Calculated properties

wurtzite ZnS, silver at the zinc position
functional: r²SCAN, against HSE06's band edges
Ag acceptor binding energy measured from the VBM: 0.94 eV
deepest defect energy level (above the VBM or below the CBM, whichever is closer): 0.94 eV

LuIrAl4GeSi in R3m
functional: r²SCAN
net magnetization: 0.00 Bohr magnetons per atom

Ge1 V1 Zr1 in No. 139
functional: r²SCAN
shear modulus: 85 GPa
E: 210 GPa

O5 Ta1 V1 (100) in No. 85
functional: PET-MAD
MLIP molecular adsorption energy of H2O (MLIP-relaxed structures): -1.25 eV

Hf2BO in R-3m
functional: r²SCAN
atomic volume: 12.9 Å^3/atom

Al1 Ba2 Na1 O4 in No. 198
functional: r²SCAN
formation energy: -2.70 eV atom⁻¹

monoclinic WO2 in P21/c, (21-4) surface
functional: r²SCAN+U
surface energy: 1.65 J m-2

C1 K1 Nb2 S2 in No. 166
functional: r²SCAN
shear modulus: 66 GPa
E: 166 GPa

Ga3 Hg33 Li1 Se36 in No. 157
functional: r²SCAN+rVV10
calculated VBM–CBM gap: 0.00 eV

F1 H1 O9 Zn9 (001) in No. 4
functional: DD-RSH-CAM, as a correction to r²SCAN+rVV10
IP (DD-RSH-CAM): 9.84 eV
E_vac − E_CBM (DD-RSH-CAM): 5.65 eV

F1 O1 Ti1 in No. 123
functional: r²SCAN+rVV10
remark: the magnetic order is undecided
maximum local magnetic moment: 0.20 μ_B
magnetization: 0.00 T
absolute DOS spin polarization at EF: 0.00 %
FM stabilisation energy against the most favourable competing order: -1.2 meV per magnetic atom

β-Ag2Te in P21/c
functional: r²SCAN+rVV10
compression modulus: 60 GPa
measured: bulk modulus 66.48 GPa (monoclinic beta-Ag2Te, powder, 300 K, high-pressure XRD)

In2 P1 Sb1 in No. 122
functional: the study of doping limits (r²SCAN+rVV10, against HSE06's band edges)
p-type pinning energy relative to the VBM: -0.63 eV
n-type dopability limit below the conduction-band minimum (CBM): -0.78 eV

Ti3ZnC2 MAX phase
functional: r²SCAN
net magnetization: 0.00 Bohr magnetons per atom

Ba4 Ca8 F3 H21 in No. 189
functional: r²SCAN
shear modulus: 28 GPa
E: 70 GPa

B6 Ca1 Hf2 in No. 191
functional: r²SCAN
net magnetization: 0.00 Bohr magnetons per atom

N6 Sr3 Ti2 Zr1 in No. 59
functional: r²SCAN
atomic volume: 15.3 Å^3/atom

Ge1 Os5 Ti4 (211) in No. 83
functional: r²SCAN
WF: 4.73 eV

As1 In1 in No. 58
functional: r²SCAN+rVV10
theoretical density: 5.61 g/cm^3
cohesion energy: 3.14 eV atom⁻¹
measured: As1 In1 (zinc blende, F-43m): cohesive energy 549 kJ/mol; As1 In1 (zincblende, F-43m): density 5.667 g/cm³

Cr1 Ir3 in No. 221
functional: r²SCAN
net magnetization: 0.33 Bohr magnetons per atom

O3 Rb2 Te1 (100) in No. 14, against: Si
functional: HSE06, as a correction to r²SCAN+rVV10
E_vac − E_VBM (HSE06): 5.01 eV
EA (HSE06): -0.08 eV

Bi2 Ca6 S9 in No. 15, neutral vacancy on the sulfur sublattice, S-rich
functional: r²SCAN
ΔEf: 3.24 eV

Cs1 Cu1 S3 Zr1 in No. 63, elements: metals
functional: r²SCAN
minimum site-exchange energy of two unlike atoms: 2.18 eV

orthorhombic NaTaO3 in No. 62
functional: HSE06
calculated VBM–CBM gap: 4.21 eV
measured: optical gap 4.0 eV (at room temperature, from the onset of optical absorption)